[r2SCAN] cubic ZrIn₆ [Fm3̄m, #225]: a = 8.895 Å
[r2SCAN] monoclinic In₅GaAs₂Sb₄ [Cm, #8], Ti on the In site (site 2 of 5), 1 in 15: a = 19.54 Å, cell length b = 4.474 Å, unit-cell parameter c = 8.889 Å, mean distance between the dopant and its 4 nearest neighbours = 2.660 Å, volume change per atom = -0.936 %
[r2SCAN] orthorhombic RbCu₂I₃ [Pnma, #62]: a = 14.18 Å, cell length b = 5.228 Å, unit-cell parameter c = 11.19 Å
[r2SCAN] trigonal W₂Mo₄C₅Si [P3m1, #156], Ga on the Si site, 1 in 4: a = 2.921 Å, unit-cell parameter c = 18.04 Å, mean distance between the dopant and its 6 nearest neighbours = 2.612 Å, volume change per atom = 0.342 %
[r2SCAN] PtNiAl3 [P3m1], Co substituting for Pt, 1 in 6: a = 4.094 Å, unit-cell parameter c = 5.011 Å, mean distance between the dopant and its 11 nearest neighbours = 2.544 Å, volume change per atom = -1.487 %
[r2SCAN] VPt6Pd [P4/mmm]: a = 3.906 Å, unit-cell parameter c = 7.795 Å
[r2SCAN] Ca2PdZn4Si3 [P-4m2], Al substituting for Zn (site 1 of 3), 1 in 12: a = 4.079 Å, unit-cell parameter c = 10.71 Å, mean distance between the dopant and its 4 nearest neighbours = 2.518 Å, volume change per atom = 0.508 %
[r2SCAN] CaFAt, Lu on the Ca site in a sheet, 1 in 8: a = 4.066 Å, distance between the outermost atomic planes = 5.965 Å, mean distance between the dopant and its 4 nearest neighbours = 2.336 Å, areal strain based on area per atom = 0.052 %
[r2SCAN] trigonal TiV₈Mo₃ [P3m1, #156], Ta on the Mo site (next to 3 Mo, 1 Ti and 12 V), 1 in 9: a = 4.979 Å, unit-cell parameter c = 7.998 Å, mean distance between the dopant and its 16 nearest neighbours = 2.937 Å, volume change per atom = 0.445 %
[r2SCAN] tetragonal BaLa₂Zn₃ [P4/mmm, #123]: a = 3.849 Å, unit-cell parameter c = 11.60 Å
[r2SCAN] tetragonal Hf₄Ir₃Cu [I4/mmm, #139]: a = 4.635 Å, unit-cell parameter c = 12.97 Å
[r2SCAN] pseudowollastonite-type strontium metasilicate, Se on the Si site (site 2 of 2), 1 in 6: a = 12.14 Å, cell length b = 7.109 Å, unit-cell parameter c = 11.14 Å, mean distance between the dopant and its 4 nearest neighbours = 1.830 Å, volume change per atom = 0.605 %
[r2SCAN] tetragonal Ag₃Cu₄ [I4mm, #107], Zn on the Cu site (site 2 of 4), 12.5% Zn: a = 2.827 Å, unit-cell parameter c = 24.80 Å, mean distance between the dopant and its 13 nearest neighbours = 2.710 Å, volume change per atom = 1.062 %
[r2SCAN] tetragonal RuCo₂Ni₂Si₁₀ [I4/mmm, #139], Sn on the Si site (next to 2 Co, 2 Ni and 6 Si), 5% Sn (remark: doubtful: the cells may differ in a second way, such as a distortion that only some of them made, so their differences needn't come from the stated change): a = 3.813 Å, unit-cell parameter c = 27.74 Å
[r2SCAN] monoclinic Li₅ReO₆ [C2/m, #12], Pb on the Li site (site 1 of 3), 1 in 20: a = 5.165 Å, cell length b = 8.785 Å, unit-cell parameter c = 5.118 Å, volume change per atom = 7.537 %
[r2SCAN] Sc4IrPd3 [P4/mmm]: a = 3.220 Å, unit-cell parameter c = 13.52 Å
[r2SCAN] Ba4BiSe2 [I41/amd], La substituting for Ba, 1 in 16: a = 10.63 Å, unit-cell parameter c = 10.39 Å, mean distance between the dopant and its 6 nearest neighbours = 3.356 Å, volume change per atom = -1.669 %
[r2SCAN] Ti₂ZnN MAX phase: a = 3.004 Å, unit-cell parameter c = 13.31 Å
[r2SCAN] tetragonal Ti₂VMo₅ [I4/mmm, #139], Nb on the vanadium site, 1 in 4: a = 6.275 Å, unit-cell parameter c = 6.255 Å, mean distance between the dopant and its 8 nearest neighbours = 2.754 Å, volume change per atom = 0.980 %
[r2SCAN] cubic KLi₃Ta₄O₁₂ [Im3̄, #204], Ge on the Ta site, 1 in 8: a = 7.582 Å, mean distance between the dopant and its 6 nearest neighbours = 1.922 Å, volume change per atom = -1.349 %
[r2SCAN] B5N4P [I-4m2]: a = 2.689 Å, unit-cell parameter c = 19.11 Å
[r2SCAN] tetragonal CaLa₂Bi₉ [P4/mmm, #123]: a = 4.870 Å, unit-cell parameter c = 15.81 Å
[r2SCAN] Mg5Al9 [R-3m]: a = 5.358 Å, unit-cell parameter c = 32.15 Å
[r2SCAN] tetragonal CuGa₂AsSe₂ [I4̄m2, #119], Cl on the Se site, 1 in 10: a = 3.999 Å, unit-cell parameter c = 16.90 Å, mean distance between the dopant and its 4 nearest neighbours = 2.692 Å, volume change per atom = 1.719 %
[PBEsol] trigonal In₂Al₄N₅As [P3m1, #156]: a = 3.351 Å, unit-cell parameter c = 17.02 Å
[r2SCAN] tetragonal InGa₄Al₃P₈ [P4̄2m, #111], Sb on the P site (next to 1 Al, 2 Ga and 1 In), 1 in 16: a = 5.561 Å, unit-cell parameter c = 11.11 Å, mean distance between the dopant and its 4 nearest neighbours = 2.600 Å, volume change per atom = 2.218 %
[r2SCAN] rhombohedral Ba₄Ag₂Ga [R3̄m, #166]: a = 5.795 Å, unit-cell parameter c = 28.10 Å
[r2SCAN] orthorhombic Ga₂AlP₂As [Pmm2, #25], Ge on the Al site (next to 2 As and 2 P), 1 in 4: a = 3.930 Å, cell length b = 3.906 Å, unit-cell parameter c = 16.57 Å, mean distance between the dopant and its 4 nearest neighbours = 2.445 Å, volume change per atom = 0.268 %
[r2SCAN] triclinic In₂Al₂PSb₃ [P1, #1], Si on the Sb site (site 1 of 3), 1 in 12: a = 4.326 Å, cell length b = 7.535 Å, unit-cell parameter c = 7.594 Å, mean distance between the dopant and its 4 nearest neighbours = 2.508 Å, volume change per atom = -1.626 %
[HSE06] 6H-Ba₄Ta₂O₉ [P6₃/m, #176]: a = 6.096 Å, unit-cell parameter c = 16.50 Å; vs experimental value: a = 6.189, c = 16.128 Å (diffraction)
[r2SCAN] tetragonal Mg₂Pt₄Pd₂B [I4/mmm, #139]: a = 5.653 Å, unit-cell parameter c = 8.234 Å, ρ_calc = 13.29 g/cm3, mean nearest-neighbour distance = 2.243 Å, shortest nearest-neighbor distance = 2.065 Å
[r2SCAN] tetragonal Cs₃CdBr₅ [I4/mcm, #140]: a = 9.630 Å, unit-cell parameter c = 15.99 Å; vs experimental value: a = 9.563, c = 15.862 Å (diffraction)